Computed values

GGA-PBE gives a (11-20)-oriented magnesium germanium nitride surface (R-3m) (4.4 Å thick) (remark: doubtful: the gap is so narrow that the bands may be crossed or inverted) a theoretical smallest direct gap of 0.372 eV. Experiment gives MgGeN2 (Pna21) a band gap of 4.28 eV (film, optical transmittance). LDA gives a (0001)-oriented hcp lanthanum surface (8.9 Å thick) a surface energy of 0.92 J/m². PET-OMat-S (machine-learned potential) gives Ba2Mg4PbSb3 (P-4m2) an elastic Debye temperature of 161.9 K. GGA-PBE gives a thin film exposing the (100) face of AlGaLa (~13 Å thick, indexed on the ordered crystal's axes, outermost Al replaced by Zn) a work function of 3.12 eV.